Simulation summary

With r²SCAN, we obtain for InAl3P2SbAs (Amm2) (P = 4.5 GPa) (remark: without LO-TO splitting) a maximum zone-center phonon frequency (no LO-TO splitting) of 424 cm^-1.
Calculations on Hf2PtSe3Te3 (Cm) with r²SCAN+D3(BJ) (remark: without LO-TO splitting) yield a maximum zone-center phonon frequency (no LO-TO splitting) of 214 cm^-1.
With PBEsol, we obtain for γ-TiCu (under biaxial strain of +2.4% in the (100) plane, other dimensions fixed) (remark: without LO-TO splitting) a maximum zone-center phonon frequency (no LO-TO splitting) of 289 cm^-1.
With PBEsol, we obtain for CaHgI2 (R-3m) ((11-20) plane strained biaxially by +4.5%) (remark: without LO-TO splitting) a maximum zone-center phonon frequency (no LO-TO splitting) of 209 cm^-1.
With r²SCAN, we obtain for Na2MgZnSTe2 (Cm) (remark: without LO-TO splitting) a maximum zone-center phonon frequency (no LO-TO splitting) of 377 cm^-1.
Calculations on Cs2SrF4 (I4/mmm) (under biaxial strain of +1% in the (001) plane, other dimensions fixed) with PET-OMAD-S+D3(BJ) (machine-learned potential) (remark: without LO-TO splitting) yield a maximum zone-center phonon frequency (no LO-TO splitting) of 363 cm^-1.
Calculations on BaCd2Pb3S6 (C2/m) with MACE-MPA-0+D3(BJ) (machine-learned potential) (remark: without LO-TO splitting) yield a maximum zone-center phonon frequency (no LO-TO splitting) of 255 cm^-1.
With HISS, we obtain for Ti2MoC (C2/m) (lattice parameters set to Ti2NbC values) (remark: without LO-TO splitting) a maximum zone-center phonon frequency (no LO-TO splitting) of 650 cm^-1.
With HSE06, we obtain for In2BNP2 (Cm) (uniaxial strain ε = -0.75% along [001]) (remark: without LO-TO splitting) a maximum zone-center phonon frequency (no LO-TO splitting) of 946 cm^-1.
With PBEsol, we obtain for Ru4NiPd3Si4 (I-42m) (remark: without LO-TO splitting) a maximum zone-center phonon frequency (no LO-TO splitting) of 456 cm^-1.
Calculations on RbLiZnS2 (C2/c) with r²SCAN (remark: without LO-TO splitting) yield a maximum zone-center phonon frequency (no LO-TO splitting) of 365 cm^-1.
Calculations on CuCdGaS3 (Cm) with HSE06 (remark: without LO-TO splitting) yield a maximum zone-center phonon frequency (no LO-TO splitting) of 377 cm^-1.
With r²SCAN, we obtain for RbIrSe2 (R-3m) (lattice parameters set to KIrSe2 values) (remark: without LO-TO splitting) a maximum zone-center phonon frequency (no LO-TO splitting) of 224 cm^-1.
With SG4, we obtain for NaLi2Bi (R3m) (remark: without LO-TO splitting) a maximum zone-center phonon frequency (no LO-TO splitting) of 368 cm^-1.
With r²SCAN, we obtain for B7NAs6 (R3) (remark: without LO-TO splitting) a maximum zone-center phonon frequency (no LO-TO splitting) of 799 cm^-1.
Calculations on AgSF6 (Fm-3m) with HSE06 (remark: without LO-TO splitting) yield a maximum zone-center phonon frequency (no LO-TO splitting) of 599 cm^-1.
Calculations on FePb2 (I4/mcm) with r²SCAN (remark: without LO-TO splitting) yield a maximum zone-center phonon frequency (no LO-TO splitting) of 152 cm^-1.
With HSE06, we obtain for Mn2RuSi (F-43m) (remark: without LO-TO splitting) a maximum zone-center phonon frequency (no LO-TO splitting) of 303 cm^-1.
Calculations on VRu2Zn (P4/mmm) (-1.5% uniaxial strain along [110]) with PBEsol (remark: doubtful: differences from other cells or methods may come from unequal k-meshes, smearings or other settings; without LO-TO splitting) yield a maximum zone-center phonon frequency (no LO-TO splitting) of 257 cm^-1.
With r²SCAN, we obtain for CsK2OCl (P4/mbm) (on the lattice of RbK2OCl) (remark: without LO-TO splitting) a maximum zone-center phonon frequency (no LO-TO splitting) of 274 cm^-1.
Calculations on Cs2SrRuO6 (Fm-3m) with LDA (remark: without LO-TO splitting) yield a maximum zone-center phonon frequency (no LO-TO splitting) of 778 cm^-1.
Calculations on Sn2GeSi2 (R-3m) (under biaxial strain of +1.6% in the (0001) plane, other dimensions fixed) with PET-MAD-S 1.6 (machine-learned potential) (remark: without LO-TO splitting) yield a maximum zone-center phonon frequency (no LO-TO splitting) of 393 cm^-1.
Calculations on TiIrCoGe (I-4m2) (uniaxial strain ε = -1% along [001]) with r²SCAN (remark: without LO-TO splitting) yield a maximum zone-center phonon frequency (no LO-TO splitting) of 295 cm^-1.
Calculations on MoZnSb (I4mm) with PET-OMAD-S (machine-learned potential) (remark: without LO-TO splitting) yield a maximum zone-center phonon frequency (no LO-TO splitting) of 204 cm^-1.
Calculations on Na4ZnAs2 (R-3m) with r²SCAN (remark: without LO-TO splitting) yield a maximum zone-center phonon frequency (no LO-TO splitting) of 337 cm^-1.
With PBEsol, we obtain for ScAlTa2O8 (Imm2) (remark: without LO-TO splitting) a maximum zone-center phonon frequency (no LO-TO splitting) of 850 cm^-1.
Calculations on rutile GeO2 (P42/mnm) (+4.5% shear strain between [001] and [110]) with SevenNet-l3i5+D3(BJ) (machine-learned potential) (remark: without LO-TO splitting) yield a maximum zone-center phonon frequency (no LO-TO splitting) of 816 cm^-1. In experiments on unstrained GeO2 (rutile-type, P42/mnm), the highest zone-centre phonon is 873 cm⁻¹ (300 K, micro-Raman spectroscopy).
With PET-OMat-S (machine-learned potential), we obtain for Ti6Mn3Al2Tl (Cmmm) (remark: without LO-TO splitting) a maximum zone-center phonon frequency (no LO-TO splitting) of 325 cm^-1.
Calculations on Ni8Sn (I4/mmm) (+3% biaxial strain in the (001) plane) with r²SCAN (remark: without LO-TO splitting) yield a maximum zone-center phonon frequency (no LO-TO splitting) of 258 cm^-1.
With PET-MAD-S 1.6 (machine-learned potential), we obtain for CuLuSe2 (P3m1) (remark: without LO-TO splitting) a maximum zone-center phonon frequency (no LO-TO splitting) of 231 cm^-1.
With r²SCAN, we obtain for NiWO4 (P2/c) (+3% biaxial strain in the (100) plane, other dimensions held) (remark: not the ground state; without LO-TO splitting) a maximum zone-center phonon frequency (no LO-TO splitting) of 846 cm^-1. Experiment gives unstrained NiWO4 (monoclinic wolframite, P2/c) a highest zone-centre phonon of 892 cm⁻¹ (single crystal, 300 K, polarized Raman scattering).
Calculations on Te (P3121) (at 1 GPa) with r²SCAN (remark: without LO-TO splitting) yield a maximum zone-center phonon frequency (no LO-TO splitting) of 138 cm^-1. Experiment gives Te (P3221) at ambient pressure a highest zone-centre phonon of 141 cm⁻¹ (Raman at room temperature).